Computed values

[r2SCAN] platinum disulphide, atomically thin sheet: electron affinity = 4.66 eV
[PBE] Cr2WMoN4 in P3m1, Ti substituting for Mo, 1 in 4: electronic DOS in a window of about ±0.4 eV centered on the Fermi energy = 0.579 states/eV per atom
[SevenNet-l3i5 (machine-learned potential)] Ge2CSi3N8 in Pm, No. 6: maximum zone-centre vibrational frequency of the computational cell = 1049 cm⁻¹
[PBE0@PBE] ordered BiSbSe0.5S0.5Te2 in Cm, No. 8, atomically thin sheet, 3 layers thick (remark: doubtful): electron affinity = 5.19 eV
[LAK] GeBiSbTe4 in R3m, No. 160, atomically thin sheet, 2 layers thick (remark: doubtful): electron affinity = 5.08 eV
[HSE06@PBE] In2GaAlP4 in Cm, (010) surface, 8.0 Å film: theoretical smallest direct gap = 2.572 eV
[r2SCAN] SnGe7 in Amm2, Al substituting for Sn, 1 in 4: substitutional energy = -0.07 eV
[PBE] (10-10) aluminium nitride surface, 8.1-Å-thick slab: VBM depth below vacuum = 5.64 eV; vs measured: AlN (P63mc): ionisation energy = 9.5 eV (air-exposed epitaxial film, unchanged after sputter and anneal, synchrotron ARUPS)
[PBE] (11-20) ordered Ga0.75Al0.25As0.75Sb0.25 surface in P3m1, No. 156, 6.2-Å-thick slab: electron affinity = 4.49 eV
[LDA] SnPtS2Se2 in P3m1, No. 156: theoretical largest energy gap near the Fermi level = 0.310 eV, theoretical highest occupied to lowest unoccupied eigenvalue gap = 0.310 eV
[RPBE+D3(BJ)] vacancy-ordered double perovskite caesium hexachloroplumbate(IV): theoretical band gap = 1.48 eV
[PET-OMAD-S (machine-learned potential)] platinum digermanide in Pnnm, No. 58, Pt_i^{0}, in the platinum-rich limit, using a cell of 24 atoms: E_f = 0.85 eV
[SevenNet-0 (machine-learned potential)] MoTaV2O8 in Cm, No. 8: incompressibility = 128 GPa
[MACE-MPA-0 (machine-learned potential)] Sc3InGa2N6 in Cm, No. 8, Sc_Ga^{0} (site 1 of 2), supercell size: 24 atoms, reference: pure elements: E_f = -3.87 eV
[PBE+D3] (100) AgCuAs2S2 surface in Pmn2_1, No. 31, 3.9-Å-thick slab: electron affinity = 4.80 eV
[WC] ordered Ga0.5Al0.5Sb0.5As0.5 in R3m, No. 160 (remark: doubtful: it includes the strain energy of another functional's geometry): formation enthalpy = -0.24 eV per atom
[PBE] (110) Zr2PtZn surface in P4mm, No. 99, 7.1-Å-thick slab: electronic DOS in a window of about ±0.2 eV centered on the Fermi energy = 0.797 states/eV per atom
[PBE] CdHg2Te3, (010) film, about 14 Å thick ({110} on the underlying cubic axes), with Se for the outermost Te: VBM depth below vacuum = 5.12 eV
[PBE] YGa2, (11-20)-oriented slab, thickness ≈ 13 Å, Pb substituted for the outermost Ga: electronic DOS in a window of about ±0.2 eV centered on the Fermi energy = 0.477 states/eV per atom
[rSCAN] LaY5Nb2O14 in C2/m, No. 12 (remark: doubtful: it includes the strain energy of another functional's geometry): ΔE_mix vs. Cmcm La3NbO7 and Cmcm Y3NbO7 = -17.98 meV/atom
[rSCAN] aluminium: V/N = 16.0 Å³ per atom; vs measured: volume = 16.60 Å³/atom (diffraction)
[LDA] Pt2GeSi in Pmn21, (100) surface, 7.3 Å film: work function = 4.94 eV
[r2SCAN] wilkmanite (trinickel tetraselenide) in C2/m, No. 12: electronic DOS in a window of about ±0.4 eV centered on the Fermi energy = 0.608 states/eV per atom
[PBE] CsCl in Pm-3m, (110) surface, 16.8 Å film: theoretical smallest direct gap = 4.571 eV; vs measured: bulk CsCl (CsCl type, Pm-3m): band gap = 8.3 eV (mostly low-temperature values)
[PET-OMat-S (machine-learned potential)] Co2Ir2C in P4/mmm, No. 123: incompressibility = 234 GPa
[WC] pyrite-type CdS2 in Pa-3, Sb substituting for S, 1 in 16 (remark: doubtful): M_tot per cell = 0.394 μ_B, highest spin moment of any atom = 0.039 μ_B
[PBEsol] ZrTaB4 in P6/mmm, neutral Ta vacancy, 24-atom cell, from the pure elements: E_f = 2.88 eV
[vdW-DF2] WMoO6 in Pmn21, sheet, 2 layers: VBM depth below vacuum = 8.88 eV
[PBE] (0001) α-gallium sesquioxide surface, 4.5-Å-thick slab: VBM depth below vacuum = 6.18 eV
[PBEsol] In3Ga2AlN6 in Cm, No. 8, Ge_Ga (site 1 of 2), 1/6 substitution: substitutional energy = 1.14 eV
[LDA] (11-20) Ti2CN surface in R-3m, No. 166, 6.0-Å-thick slab: electronic DOS in a window of about ±0.2 eV centered on the Fermi energy = 0.563 states/eV per atom
[PBE0+D3(BJ)-ATM] ordered Ta1.5Nb0.5O5 in Cm, No. 8 (remark: doubtful: it includes the strain energy of another functional's geometry): ΔE_mix vs. Cmmm Ta2O5 and Cmmm Nb2O5 = -0.278 meV/atom